First-principles data

When boron substituting for silicon (B_Si) (site 8 of 8) in GeSi2 (space group Cm) (1 out of 16) is calculated with SevenNet-0 (machine-learned potential), the substitution energy is 0.8 eV.
We ran DFT-PBEsol on Si2CGe (space group R3m) and found that its density of states within about 0.4 eV of the Fermi level is 0.268 states/eV per atom.
When ordered K2Sn0.5Si0.5O3 (space group P21/m) is calculated with DFT-PBEsol, the mean distance from Sn to its 5 nearest neighbours is 2.026 Å and the mean distance from Si to its 5 nearest neighbours is 1.778 Å.
We ran DFT-PBE on InFeO3 (space group R32) and found that its lattice constant a is 5.341 Å and its lattice constant c is 14.27 Å.
We ran DFT-r2SCAN on hexagonal NiSe (space group P63/mmc) and found that its density of states within about 0.2 eV of the Fermi level is 0.613 states/eV per atom and its mean Fermi velocity is 4.333 10⁵ m/s.
We ran GFN1-xTB (tight binding) on arsenic substituting for sulfur (As_S) in TiS2 (space group P-3m1) (1 out of 18) (remark: doubtful: it relaxed to a cell whose proportions differ from the given one's by over 8%) and found that its density of states within about 0.4 eV of the Fermi level is 0.733 states/eV per atom.
We ran DFT (LDA) on AsP (space group Cmc21) (remark: doubtful: it includes the strain energy of another functional's geometry) and found that its energy of mixing from P and As in the Cmce structure is 43.36 meV/atom.
When Zn2Ti3O8 (space group R-3m) is calculated with DFT-PBEsol, the volume is 11 Å³/atom.
We ran optB88-vdW on a sheet of HfPtS2Se2 (space group Pm) (2 layers) (remark: doubtful: the gap is so narrow that the bands may be inverted) and found that its mean electron mass is 0.48 m_e.
When Mg6SiSnGe (space group Imm2) is calculated with HSEsol (remark: doubtful: it includes the strain energy of another functional's geometry), the energy of mixing from Mg6SiGe2 and Mg6SiSn2 in the Immm structure is 6.876 meV/atom.
When a (010)-oriented Ba2LaTaO6 surface (space group C2/m) (thickness t = 12.1 Å) is calculated with SevenNet-l3i5 (machine-learned potential), the surface energy is 0.9 J/m2.
Experiment gives W (Im-3m) a volume of 15.85 Å³/atom (298 K, diffraction). When W is calculated with DFT-PBEsol, the volume is 16 Å³/atom.
Measurements on NbIr3 (Pm-3m) find a volume of 14.72 Å³/atom (diffraction). When Cu3Au-type NbIr3 is calculated with PET-OMAD-S (machine-learned potential), the volume is 15 Å³/atom.
When a (11-20)-oriented AlCu surface (space group R-3m) (thickness t = 8.3 Å) is calculated with DFT-PBEsol, the work function is 4.5 eV.
When ordered Si0.25Ge0.75 (space group Cm) is calculated with DFT-PBEsol, the energy of mixing from Si and Ge in the C2/m structure is 6.84 meV/atom.
We ran B3LYP on ordered HfSn0.5Si0.5O4 (space group I-4m2) and found that its calculated widest gap near the Fermi level is 5.634 eV and its calculated gap between filled and empty levels is 5.634 eV.
We ran r2SCAN+rVV10 on the (110) surface of PtSn4 (space group Ccce) (8.4 Å film) and found that its density of states within about 0.2 eV of the Fermi level is 0.454 states/eV per atom.
We ran DFT-PBEsol on ordered Rb0.5K0.5Al0.75Ga0.25H4 (space group C2/m) and found that its mean distance from Al to its 6 nearest neighbours is 1.764 Å and its mean distance from Ga to its 6 nearest neighbours is 1.789 Å.
When SnGeTe3 (space group P21/c) is calculated with GLLB-SC, the calculated band gap is 0.5 eV.
We ran DFT-r2SCAN on a neutral Hf vacancy (site 3 of 3) in Hf3TaNb2N6 (space group P3m1) (48-atom cell, from the pure elements) (remark: doubtful: it includes the strain energy of another functional's geometry) and found that its defect formation energy is 1.7 eV.
When a neutral N vacancy (site 1 of 2) in Ti2NbN3 (space group Immm) (30-atom cell) is calculated with DFT-PBE, the mean outward shift of the defect site's first shell of neighbours is 0.066 Å and the largest shift of a host atom is 0.086 Å.
When ordered In0.5Ga0.5S (space group R3m) is calculated with vdW-DF, the energy of formation is -0.7 eV/atom.
When a neutral Al-on-As antisite (site 1 of 2) in Al6SbAs5 (space group P31m) (36-atom cell) is calculated with DFT-PBEsol (remark: doubtful: the moment doesn't fit the electron count, so bands are partly filled on this k-mesh), the net spin moment of the cell is 1.173 μB and the largest spin moment on one atom is 0.087 μB.
When a (010)-oriented ordered Sn0.5Ge0.5N surface (space group Ima2) (thickness t = 7.7 Å) is calculated with DFT-PBEsol, the electron affinity is 3.5 eV.
When a (11-20)-oriented CoCu surface (space group P-6m2) (thickness t = 8.6 Å) is calculated with DFT-PBEsol (remark: doubtful), the net moment is 0.8 μB/atom.
When Ta2VN3 (space group P3) is calculated with DFT-PBE, the density of states within about 0.4 eV of the Fermi level is 0.195 states/eV per atom.
We ran PBE+D3(BJ) on In2SeS (space group R3m) and found that its mean electron mass is 0.11 m_e.
When a sheet of InTe is calculated with HSE06+D3(BJ), the ionization energy is 5.8 eV.
We ran DFT-HSE06 on a neutral P-on-In antisite (site 5 of 5) in In5P3Sb2 (space group Cm) (30-atom cell) and found that its calculated gap between filled and empty levels is 0.060 eV.
When Pb3ZrHf2O9 (space group Amm2) is calculated with rSCAN, the mean electron mass is 0.35 m_e.
We ran DFT-PBE on a (110)-oriented MoCoSi surface (space group F-43m) (thickness t = 5.9 Å) and found that its work function is 4.7 eV.
When a sheet of Si2Ge2H (F substituted for the outermost H atoms) is calculated with DFT-PBE, the ionization energy is 7.2 eV.